monoclinic ZrPdS₄ in P2/m, No. 10; LDA; formation energy -0.95 eV per atom
antifluorite lithium telluride; PBE; volume 23.0 Å³ per atom; vs lab value: volume = 22.93 Å³/atom (diffraction)
hexagonal BaCuP in P6₃/mmc, No. 194, at 1 GPa; SCAN; computed band gap 0.00 eV
rhombohedral AuGaSeTe in R3m, No. 160; PBEsol; lattice constant a 4.295 Å; lattice constant c 20.39 Å; density 7.238 g/cm³; mean distance to the nearest neighbour 2.499 Å; shortest distance from Te to its first shell of neighbours 2.725 Å